When a N dopant on an O site (N<sub>O</sub>) in tetragonal silicon dioxide (I4<sub>1</sub>/amd, #141) (N doping level: 25%) is calculated with rSCAN, the net spin magnetic moment per cell is 1 μ_B and the maximum spin magnetic moment on a single atom is 0.618 μ_B.

We ran RPBE on a (001) film of PdAl (about 7 Å thick, with Hf for the outermost Al) and found that its computed E<sub>gap</sub> is 0.00 eV.

We ran PBEsol on a (001) slab of calcium monosilicide (thickness t ≈ 8 Å) and found that its WF is 3.50 eV.

We ran LDA on monoclinic RhAsSe<sub>3</sub> (C2/m, #12) and found that its density of states within about 0.4 eV of the Fermi energy is 0.175 states/eV per atom.

We ran PBE on a neutral As vacancy (V<sub>As</sub>) (site 4 of 6) in trigonal InGa<sub>3</sub>Al<sub>2</sub>As<sub>6</sub> (P3m1, #156) (supercell size: 36 atoms) (remark: doubtful) and found that its net spin magnetic moment per cell is 0.324 μ_B and its maximum spin magnetic moment on a single atom is 0.020 μ_B.

We ran PBEsol+D3(BJ) on rhombohedral Al<sub>4</sub>P<sub>2</sub>AsSb(11-20) surface (R3m, #160) (film 10.1 angstroms in thickness) (remark: doubtful: it includes the strain energy of another functional's geometry) and found that its surface formation energy is 0.97 J m-2.

We ran PBEsol on a (11-20) film of Ta2CS (about 8 Å thick (on the ordered crystal's own axes), with Si for the outermost C) and found that its density of states within about 0.2 eV of the Fermi energy is 0.523 states/eV per atom.

We ran PBE on rhombohedral TiSiC<sub>2</sub> (R3m, #160) and found that its a is 3.192 Å, its cell length c is 16.11 Å, its density is 3.504 g/cm3, its nearest-neighbor distance averaged over all atoms is 1.939 Å and its average distance from Ti to its 4 nearest neighbors is 2.026 Å.

We ran LDA on a Bi dopant on an As site (Bi<sub>As</sub>) (site 4 of 5) in monoclinic ordered Ga<sub>0.6</sub>Al<sub>0.4</sub>As (Cm, #8) (substituted fraction x = 1/15) and found that its computed occupied-unoccupied gap is 0.126 eV.

When a sheet of HfZrSe4 (P21/m) (1 layer) is calculated with LDA, the electron affinity χ is 5.34 eV.

When a (110) slab of lithium iodide (thickness ≈ 10 Å, Na substituted for the outermost Li) is calculated with PBEsol, the computed E<sub>gap</sub> is 3.21 eV.

We ran revTPSS on Ti4PdPtNi2Si4 (Pm) and found that its density of states within about 0.4 eV of the Fermi energy is 0.492 states/eV per atom.

When wurtzite magnesia(11-20) surface (P6<sub>3</sub>mc, #186) (film 8.3 angstroms in thickness) is calculated with HSE06@PBE, the E<sub>vac</sub> − E<sub>VBM</sub> is 6.96 eV. When MgO (Fm-3m) is measured, the ionisation energy is 6.7 eV (MIES).

When ScNbS4 (P2/m) is calculated with PBE+D3(BJ), the a is 5.552 Å, the cell parameter along the b axis is 3.487 Å, the cell length c is 6.139 Å, the density is 3.717 g/cm3, the nearest-neighbor distance averaged over all atoms is 2.459 Å and the lattice angle β of the conventional cell is 90.08 degrees.

When monoclinic Ga<sub>2</sub>Al<sub>2</sub>N<sub>3</sub>As (Pm, #6) is calculated with PBEsol, the a is 5.454 Å, the cell parameter along the b axis is 3.330 Å, the cell length c is 5.886 Å and the lattice angle β of the conventional cell is 90.03 degrees.

We ran PBE on triclinic Ge<sub>2</sub>CSi<sub>7</sub> (P1, #1) and found that its V/N is 18.5 A^3/atom.

We ran PET-OMat-S (machine-learned potential) on cubic ordered Sn<sub>0.125</sub>Si<sub>0.875</sub> (P-43m, #215) and found that its V/N is 22.0 A^3/atom.

When a (10-10) slab of Mg<sub>2</sub>ZnO<sub>3</sub> (around 10 Å thick, {211} surface in the parent cubic setting, substitutional Ca on the outermost Mg sites) is calculated with HSE06@PBE, the computed E<sub>gap</sub> is 2.12 eV.

We ran r2SCAN on rhombohedral TiVC<sub>2</sub> (R-3m, #166) and found that its density of states within about 0.2 eV of the Fermi energy is 0.413 states/eV per atom and its mean Fermi velocity ⟨v<sub>F</sub>⟩ is 4.235 10⁵ m/s.

When elemental silicon-II is calculated with SCC-DFTB (tight binding), the V/N is 16.6 A^3/atom. Measurements on Si (Fd-3m) find a volume of 20.02 Å³/atom (diffraction).

We ran PBE on trigonal In<sub>3</sub>PAs<sub>2</sub>(11-20) surface (P3m1, #156) (film 6.5 angstroms in thickness) and found that its E<sub>vac</sub> − E<sub>VBM</sub> is 5.02 eV.

We ran HSE06@PBE on orthorhombic calcium selenite (Pnma, #62) and found that its computed minimum direct band gap is 5.748 eV.

When the (010) surface of CoNiGeSi (Pmc21) (17.5 Å film) is calculated with PBEsol, the WF is 4.39 eV.

When a freestanding sheet of trigonal ordered GaSe<sub>0.5</sub>S<sub>0.5</sub> (P-3m1, #164) (1 layer thick) is calculated with HSE06@PBE, the computed E<sub>gap</sub> is 3.13 eV.